DFT results

orthorhombic NiGe (100) [Pnma], 8.0 Å film / PBE / density of states within about 0.2 eV of the Fermi level 0.575 states/eV per atom
cubic Rb2OsBr6 [Fm-3m] / CHGNet 0.3.0 (machine-learned potential) / volume 34.4 Å³/atom
tetragonal HfZrN2 (110) [P4/mmm], 6.9 Å film / PBE / work function 2.26 eV
Cd4Zn2S3Se3 [P3m1], neutral Se vacancy (next to 1 Cd and 3 Zn), 36-atom cell / PBEsol / mean outward shift of the defect site's first shell of neighbours -0.054 Å / largest shift of a host atom 0.835 Å
Li2IrGa [F-43m], Hg substituting for Ga, 1 in 8 / r2SCAN+rVV10 / density of states within about 0.4 eV of the Fermi level 0.274 states/eV per atom
tetragonal HfZrO4 [I41/a], neutral zirconium self-interstitial, 24-atom cell / HSE06@PBE / calculated widest gap near the Fermi level 2.910 eV / calculated gap between filled and empty levels 1.254 eV
Hf3S3Te2Se [P31m], sheet, 1 layer / PBE / ionization energy 4.88 eV
trigonal PdNiSeTe [P3m1] / PBE / energy of formation -0.21 eV/atom
orthorhombic TiVMn2B2 [Fmm2] / SevenNet-l3i5 (machine-learned potential) / volume 9.9 Å³/atom
zinc-blende InP / PET-OMat-S (machine-learned potential) / volume 26.5 Å³/atom; vs measured: volume 25.03 Å³/atom (diffraction)
α-PbO [P4/nmm], sheet, 4 layers / HSE06@PBE / ionization energy 4.82 eV
orthorhombic InAlAsP [Pmm2] / HSE06@PBE / calculated widest gap near the Fermi level 1.785 eV / calculated gap between filled and empty levels 1.785 eV
monoclinic NbP2 (100) [C2/m], 11.6 Å film / rev-vdW-DF2 / work function 4.00 eV
orthorhombic Fe3Co2Ni (100) [Cmmm], 5.7 Å film / PBE / net moment 2.13 μB/atom
rhombohedral In4AlP3As2 [R3m] / PET-OMAD-S+D3(BJ) (machine-learned potential) / lowest optical phonon at the zone centre (negative if imaginary) 32.74 cm⁻¹
rhombohedral Si4CGe3 [R3m], silicon-site indium (next to 4 Ge), 25% In / PBEsol / density of states within about 0.4 eV of the Fermi level 0.201 states/eV per atom
rhombohedral Sc2Ni2SnTe (11-20) [R3m], 8.6 Å film / LDA / electron affinity 3.98 eV
CdI2-type FeBr2, 2D form, 2 layers / r2SCAN+rVV10 / net moment 1.33 μB/atom
phenacite-type Ge3N4 (0001), 7.7 Å film / PBEsol / mean distance to the nearest neighbour 1.812 Å / distance between the film's outermost nuclei 6.902 Å / shortest distance between two atoms 1.746 Å
thortveitite-type Cd2As2O7 [C2/m] / PBE / volume 14.6 Å³/atom; vs measured: volume 13.55 Å³/atom (293 K, diffraction)
cubic Ir4C [Pm-3m] / PET-OMat-S (machine-learned potential) / volume 13.5 Å³/atom
BN [Fmm2], sheet, 5 layers / HSE06@PBE / calculated smallest direct gap 5.816 eV; vs measured: BN (hexagonal layered, P63/mmc): smallest direct gap 6.36 eV (film, 300 K, photocurrent excitation spectroscopy)
Se [P3121], under +3% of biaxial strain in the (0001) plane / r2SCAN / calculated widest gap near the Fermi level 0.939 eV / calculated gap between filled and empty levels 0.939 eV; vs measured: unstrained Se (gray, helical chains, P3121): band gap 1.84 eV
orthorhombic MgCdZn2O4 (010) [Amm2], 12.0 Å film / r2SCAN / surface energy 2.58 J/m2